First-principles data

With PET-OMat-S+D3(BJ) (machine-learned potential), we obtain for Ac2O3 in P-3m1, no. 164 (remark: without LO-TO splitting) a highest Γ-point phonon frequency of 431 cm^-1.
Calculations on wurtzite CdTe with LDA (remark: without LO-TO splitting) yield a highest Γ-point phonon frequency of 154 cm^-1. As measured, CdTe (F-43m) has a highest zone-centre phonon of 141 cm⁻¹ (Raman scattering).